Compound & Space group & Case & Functional & Remark & Result & lab value \\
\hline
YPt2Cu & P4/mmm & - & DFT (PBEsol) & - & volume 16.3 Å³/atom & - \\
Au2BrI & P42cm, no. 101 & - & rVV10 & without LO-TO splitting & highest zone-center phonon 210 cm-1 & - \\
Ba2CoGe & Cm, no. 8 & - & PBEsol+DMFT & - & largest lasting moment of a d shell in the paramagnet 0.360 μB; largest instantaneous moment of a d shell 1.411 μB; mass enhancement of the quasiparticles 1.321 & - \\
La4AlGa3 & Cm, no. 8 & (001) in-plane biaxial strain of -2% & CHGNet 0.3.0 (machine-learned potential) & doubtful: it relaxed to a cell whose proportions differ from the given one's by over 8% & energy relative to the unstrained cell 2.928 meV/atom; mean in-plane stress, positive in tension -0.820 GPa & - \\
WCu5 & R32, no. 155 & same cell size and shape as WPt5 & DFT (PBEsol) & - & magnetic moment 0.17 μB/atom & - \\
YRuIrSi2 & I-4m2, no. 119 & - & PET-OMat-S (machine-learned potential) & - & shear modulus (Hill average) 93.91 GPa; Young's modulus (Hill average) 236.4 GPa; elastic constant C11 295.8 GPa; elastic constant C12 117.7 GPa; elastic constant C13 96.99 GPa; elastic constant C33 260.9 GPa & - \\
Cr8MgGa & P-1, no. 2 & - & r2SCAN meta-GGA & - & mean distance from Ga to its 14 nearest neighbours 2.688 Å & - \\
K2Ag2TiS4 & C222, no. 21 & - & r2SCAN meta-GGA & - & hole mass (harmonic mean over directions) 0.800 m_e & - \\
zinc-blende mercuric telluride & - & 6 GPa & HSE06 hybrid DFT & - & theoretical smallest direct gap 0.288 eV & HgTe (F-43m) at ambient pressure: band gap 0.0 eV (300 K) \\
B2 VRu & Pm-3m, no. 221 & - & PET-OMat-S (machine-learned potential) & - & volume 13.6 Å³/atom & volume 13.50 Å³/atom (diffraction) \\
Ca2Co4B4ON & Cmmm, no. 65 & - & DFT (PBEsol) & - & mean distance from O to its 2 nearest neighbours 1.538 Å & - \\
BaCu2Al & R-3m, no. 166 & - & HSEsol & - & density of states within about 0.2 eV of the Fermi level 0.436 states/eV per atom; mean Fermi velocity 6.688 10⁵ m/s & - \\
D019 Fe3Sn & P63/mmc & -2.4% biaxial strain in the (0001) plane & r2SCAN meta-GGA & - & magnetic moment 1.96 μB/atom & unstrained Fe3Sn (P63/mmc): saturation moment per atom 1.7 μB (single crystal, 2 K, SQUID magnetometry) \\
In2AlP2As & P-3m1 & - & PET-MAD-S 1.6 (machine-learned potential) & without LO-TO splitting & highest zone-center phonon 273 cm-1 & - \\
TaW3 & Immm, no. 71 & - & DFT (PBEsol) & - & lowest optical phonon at the zone centre (negative if imaginary) 147.1 cm⁻¹; electron-phonon coupling constant λ 0.165; electrons' mean free path at 300 K 27.94 nm & - \\
PbSi3CGe3 & Pmm2 & +2.4% biaxial strain in the (100) plane & DFT (PBEsol) & without LO-TO splitting & highest zone-center phonon 705 cm-1 & - \\
Cs2PbBr3I & I4mm, no. 107 & - & r2SCAN meta-GGA & - & volume 46.9 Å³/atom & - \\
SrCuZn2In & Imm2 & - & MACE-MPA-0 (machine-learned potential) & - & shear modulus (Hill average) 21.65 GPa; Young's modulus (Hill average) 56.35 GPa; Poisson's ratio (Hill average) 0.301; longitudinal speed of sound in a polycrystal 3.556 km/s; transverse speed of sound in a polycrystal 1.897 km/s; elastic Debye temperature 225.5 K & - \\
Sc2InN3 & P-3m1, no. 164 & uniaxial strain ε = +1% along [0001] & rSCAN & - & energy relative to the unstrained cell 1.275 meV/atom; uniaxial stress, positive in tension 3.608 GPa & - \\
Cu2InGaS4 & I-4, no. 82 & [001]–[110] shear strain: +3.6% & HISS & - & theoretical band gap 2.33 eV & - \\
rhombohedral BFO & - & (10-10) in-plane biaxial strain of -2% & PET-OMat-S (machine-learned potential) & - & volume 12.6 Å³/atom & unstrained BiFeO3 (R3c): volume 12.47 Å³/atom (295 K, diffraction) \\
Be2Mg2SeTe3 & P-4m2 & - & HSE06 hybrid DFT & - & volume 26.0 Å³/atom & - \\
Ca4MnFeN4 & Cm & - & r2SCAN meta-GGA & not the ground state; doubtful & volume 15.5 Å³/atom & - \\
GaAl2As2Sb & I-4m2 & +0.75% uniaxial strain along [100] & r2SCAN meta-GGA & without LO-TO splitting & highest zone-center phonon 372 cm-1 & - \\